First-principles data

We ran SevenNet-0 (machine-learned potential) on monoclinic Na6BiSbO8 [P2, #3] (under biaxial strain of -1.5% in the (100) plane) and found that its volume is 12.9 Å³ per atom.
We ran MACE-MPA-0 (machine-learned potential) on rhombohedral YCrO3 [R-3c, #167] and found that its volume is 11.5 Å³ per atom.
We ran DFT (PBEsol) on Al2Te3 [R3] and found that its lowest optical phonon at the zone centre (negative if imaginary) is 33.75 cm⁻¹.
We ran HSE03 on orthorhombic CsCu2Br3 [Cmcm, #63] ([010] axis strained uniaxially by +1%) and found that its calculated smallest direct gap is 2.820 eV. In the lab, unstrained CsCu2Br3 (Cmcm) shows an optical gap of 3.89 eV (powder, photoluminescence excitation peak at room temperature).
We ran DFT (PBE) on orthorhombic TiSiO4 [C2221, #20] (in the unit cell of GeSiO4) and found that its mean electron mass is 2.74 electron masses.
When AuAlTi2O6 [Pmm2] is calculated with MACE-MPA-0 (machine-learned potential), the lowest optical phonon at the zone centre (negative if imaginary) is -155.0 cm⁻¹.
When a sheet of TaSnSe4 is calculated with DFT (PBE), the work function is 5.21 eV.
We ran DFT (PBEsol) on hexagonal Ta3Co3Ge2Si [P-6, #174] and found that its density is 12.20 g/cm³, its mean distance to the nearest neighbour is 2.425 Å, its lattice constant a is 6.197 Å, its lattice constant c is 3.656 Å and its mean distance from the Ta site to its 15 nearest neighbours is 2.867 Å.
We ran PET-OMat-S+D3(BJ) (machine-learned potential) on monoclinic InTaCl8 [P2, #3] and found that its bulk modulus is 10 GPa.
We ran MACE-MPA-0 (machine-learned potential) on trigonal Sr3SiSe [P3m1, #156] and found that its energy of formation is -0.76 eV per atom.
We ran r2SCAN+SOC on Pb2HgSeTe2 [P-3m1] and found that its volume is 30.7 Å³ per atom.
When trigonal PbHgTe2 [P3m1, #156] is calculated with WC, the calculated smallest direct gap is 0.415 eV.
We ran DFT (PBE) on monoclinic Pb2SSe [P21/m, #11] and found that its energy of formation is -0.55 eV per atom.
We ran rev-vdW-DF2 on rhombohedral Bi2Te2S [R3m, #160] and found that its calculated smallest direct gap is 0.397 eV. In experiments on Bi2Te2S (R-3m), the band gap is 0.22 eV (polycrystal, from the Seebeck coefficient against temperature).
We ran DFT (PBEsol) on delta-HfN and found that its density of states within about 0.2 eV of the Fermi level is 0.304 states/eV per atom and its mean Fermi velocity is 10.92 10⁵ m/s.
We ran DFT (PBEsol) on monoclinic Cd10SSe9 [Cm, #8] (+3% shear, axes [010] and [100]) and found that its mean distance to the nearest neighbour is 2.608 Å, its shortest distance from S to its first shell of neighbours is 2.532 Å and its longest distance from S to its first shell of neighbours is 2.565 Å.
When perovskite TlCrO3 is calculated with PBE+U, the largest spin moment on one atom is 2.920 μB. Experimentally, it has an ordered moment of 2.46 μB (for Cr, at 1.5 K, by neutron diffraction, on a polycrystal).
We ran DFT (PBE) on rhombohedral ScInGa2S6 [R3, #146] and found that its calculated smallest direct gap is 1.444 eV.
When rhombohedral Mg2TiGeO6 [R3, #146] is calculated with rigid-ion Morse (force field) (remark: without LO-TO splitting), the top optical phonon is 831 cm⁻¹.
When tetragonal TiVCN [P4/mmm, #123] (in the unit cell of TiNbCN) is calculated with DFT (PBEsol), the lowest optical phonon at the zone centre (negative if imaginary) is 206.1 cm⁻¹.
We ran MACE-MPA-0 (machine-learned potential) on monoclinic TaNb3P4 [C2/m, #12] and found that its energy of formation is -0.60 eV per atom.
When hexagonal RbBiTe2 [P63/mmc, #194] is calculated with PET-OMat-S (machine-learned potential), the bulk modulus is 24 GPa.
When 8H-ZnS is calculated with r2SCAN meta-GGA, the volume is 19.6 Å³ per atom. In experiments on it, the volume is 19.71 Å³/atom (8-layer polytype, diffraction).
When SnWO5 [Pm] is calculated with DFT (PBE) (remark: doubtful), the mean electron mass is 0.53 electron masses.